First-principles data

HSE06@PBE run on HfCl4 (P2/c) finished: calculated minimum vertical band gap = 5.437 eV
rVV10 run on C10H8I2N2Ni (C2/c) finished: calculated minimum vertical band gap = 1.064 eV
MVS run on Na2PbSiSe4 (I-42m), on the lattice of Na2BaSiSe4 finished: calculated minimum vertical band gap = 2.461 eV
GW (G0W0 from r2SCAN) run on C14H4Se12 (P-1, No. 2), keeping the C14H4S12 lattice finished: calculated minimum vertical band gap = 1.804 eV
MN15 run on Mg2SnSe4 (Fd-3m, No. 227), (001) in-plane biaxial strain of -0.8% finished: calculated minimum vertical band gap = 2.053 eV
HSE06 run on Ag2Bi2ZrO4Se2 (I4/mmm, No. 139), (001) in-plane biaxial strain of -0.75% finished: calculated minimum vertical band gap = 1.967 eV, median ħω of optical transitions = 5.031 eV
DD-RSH-CAM run on PICl6 (P-42_1m, No. 113), under 4 GPa finished: calculated minimum vertical band gap = 4.908 eV, median ħω of optical transitions = 10.62 eV
r²SCAN run on beta-MoSi2 (P6_222, No. 180), ε_[11-20] = -1.5%, uniaxial finished: calculated minimum vertical band gap = 0.703 eV
HSE12 run on C26H12Se8 (P-1, No. 2), keeping the C26H12S8 lattice finished: calculated minimum vertical band gap = 2.066 eV, harmonic mean of the directional hole effective masses = 0.785 m_0
HSE06 run on K2PbCd2Te4 (C2/m, No. 12), ε_[100] = -2%, uniaxial finished: calculated minimum vertical band gap = 2.243 eV, E_strain = 1.877 meV per atom, longitudinal stress in uniaxial tension (+) or compression (−) = -0.778 GPa
GGA-PBEsol run on K2TeO2F4 (I4/m, No. 87), keeping the Rb2TeO2F4 lattice finished: calculated minimum vertical band gap = 3.415 eV
MVS run on α-CdP2, +2% biaxial strain parallel to (100), zero out-of-plane strain finished: calculated minimum vertical band gap = 1.900 eV; vs lab value: unstrained CdP2 (P43212): band gap = 2.06 eV (single crystal, 300 K)
HSE03 run on Na3LiB4C4 (P-6m2) finished: calculated minimum vertical band gap = 1.606 eV
r²SCAN run on Mg3TeSe2 (Immm, No. 71), (010) in-plane biaxial strain of +1% finished: calculated minimum vertical band gap = 1.358 eV
HSE06 run on Zn2STe (R3m) finished: calculated minimum vertical band gap = 1.195 eV
GGA-PBEsol run on SrCaV2O7 (C2, No. 5), keeping the CaCdV2O7 lattice finished: calculated minimum vertical band gap = 3.428 eV